Calculated properties

formula	symmetry	system	theory	remark	result	measured
PtS2	-	sheet, under +2% of biaxial strain in its plane	r2SCAN	-	IP 6.6 eV	-
Au2 Cu1 In1	P4/mmm	neutral point defect $\mathrm{v_{Cu}}$, referenced to the elemental phases, 32 atoms per supercell, biaxial ε$_∥$ = +1% in (001)	PBE	-	formation energy 0.0 eV	-
(001)-oriented C54 TiSi$_2$ surface	Fddd	thickness t = 8.5 Å	PBE	-	work function φ 3.8 eV	TiSi2 (Fddd): work function = 4 eV (approximate mid-value of reported values)
stishovite (SiO$_2$)	P4$_2$/mnm	(110) surface plane, thickness t = 9.0 Å	PBE	-	IP 7.7 eV	SiO2 (amorphous): ionisation energy = 9.4 eV
TiTaNbC3	Imm2	(010) surface, 4.4 Å film	PBE	-	average nearest-neighbor distance ⟨d$_{NN}$⟩ 2.139 Å; film thickness t from the outermost nuclear positions 2.357 Å; minimum atomic pair distance r$_{min}$ 2.106 Å	-
NiAs-type RhTe	-	neutral point defect $\mathrm{v_{Rh}}$, rhodium-rich, 32 atoms/cell	PBE	doubtful: it includes the strain energy of another functional's geometry	formation energy -0.7 eV	-
ordered W$_{0.75}$Mo$_{0.25}$S$_2$	Imm2	neutral point defect $\mathrm{v_{S}}$ (site 4 of 4), 24-atom supercell	PBE+D3(BJ)	-	average outward displacement of the defect's nearest neighbors -0.031 Å; largest displacement magnitude among host-lattice atoms 0.041 Å	-
(11$\bar{2}$0)-oriented Ga1 Li1 S2 surface	P3m1	thickness t = 11.4 Å	PBEsol	-	surface energy σ 0.3 J m-2	-
Mo2 Nb1 S8 W1	P3m1	-	PBE+D3(BJ)	doubtful	density of states N(E) averaged over approximately E$_F$ ± 0.4 eV 0.187 states/eV per atom	-
Ru2 Ta1 Ti1	Fm$\bar{3}$m	-	PBEsol	-	average Fermi velocity 3.392 10⁵ m/s	-
cubic SrF$_2$	-	-	PET-MAD-S 1.6+D3(BJ) (machine-learned potential)	-	volume 16 Å^3/atom	volume = 16.26 Å³/atom (diffraction)
Cd3Se2S	Cmc21	-	r2SCAN	-	lattice parameter along the a axis 12.86 Å; cell parameter along the b axis 7.417 Å; unit-cell parameter c 6.978 Å; density ρ 5.264 g cm⁻³; average nearest-neighbor distance ⟨d$_{NN}$⟩ 2.585 Å; average distance d$_{avg}$ from Cd to the 4 nearest atoms 2.622 Å	-
(11$\bar{2}$0)-oriented C1 Ge1 Si2 surface	P3m1	thickness t = 5.2 Å	r2SCAN	-	work function φ 4.7 eV	-
wurtzite HgS	P63mc	(11-20) surface, 8.3 Å film	HSE06	-	calculated smallest valence-to-conduction band gap at the same k-point 1.805 eV	bulk HgS (P3121): band gap = 2.0 eV (red form)
(11$\bar{2}$0)-oriented ordered Sc$_{0.75}$Al$_{0.25}$N surface	R$\bar{3}$m	thickness t = 6.3 Å	PW91	doubtful: it includes the strain energy of another functional's geometry	surface energy σ 2.5 J m-2	-
ZnAl2O4 spinel	Fd-3m	neutral Zn vacancy, 28-atom cell, from the pure elements	LDA	doubtful: it includes the strain energy of another functional's geometry	formation energy 6.8 eV	-
Al3 As4 Ga3 P2	Cm	point defect $\mathrm{Hg_{Al}}$ (next to 4 As), with 11.1% mercury	PBE	-	lattice parameter along the a axis 13.32 Å; cell parameter along the b axis 3.997 Å; unit-cell parameter c 11.43 Å; average bond length at the dopant site (4 nearest neighbors) 2.616 Å; relative change in volume per atom 1.163 %	-
ordered In$_{0.8}$Al$_{0.2}$P$_{0.4}$As$_{0.6}$	I$\bar{4}$m2	-	PBEsol	-	hole effective mass m$_h$* harmonically averaged over directions 0.076 mₑ; isotropic shear modulus μ (Hill approximation) 31.13 GPa; Hill Young's modulus E$_H$ 80.20 GPa; C$_{11}$ 111.8 GPa; C$_{12}$ 28.58 GPa	-
rhombohedral graphite (C)	R$\bar{3}$m	point defect $\mathrm{P_{C}}$, biaxial ε$_∥$ = -0.75% on (0001), doping level 1/32	rev-vdW-DF2	-	calculated largest E$_g$ near the Fermi energy 0.315 eV; calculated HOMO-LUMO energy gap ΔE$_{HL}$ 0.000 eV	undoped C (diamond, Fd-3m): band gap = 5.4 eV (0 K)
Hg1 Se1	I$\bar{4}$m2	neutral point defect $\mathrm{H_{i}}$, 32-atom supercell at -0.75% (001) epitaxial strain	PBEsol	-	largest displacement magnitude among host-lattice atoms 0.698 Å	-
Sb1 Sc1 Se1 Te2	-	neutral point defect $\mathrm{Te_{Se}}$ in a sheet, 35-atom supercell	PBEsol	-	calculated largest E$_g$ near the Fermi energy 1.013 eV; calculated HOMO-LUMO energy gap ΔE$_{HL}$ 1.013 eV	-
(110)-oriented ordered Ta$_{0.5}$Nb$_{0.5}$C surface	P4/mmm	thickness t = 4.5 Å	PBE	doubtful	density of states N(E) averaged over approximately E$_F$ ± 0.2 eV 0.398 states/eV per atom	-
Al2 Co1 Ni1 Rh2 Ti2	Cmmm	-	PBE	doubtful	largest on-site spin moment 0.580 Bohr magnetons	-
(11$\bar{2}$0)-oriented As4 Cd1 S1 Y4 surface	R3m	thickness t = 9.0 Å	LDA	-	calculated band-gap energy 1.1 eV	-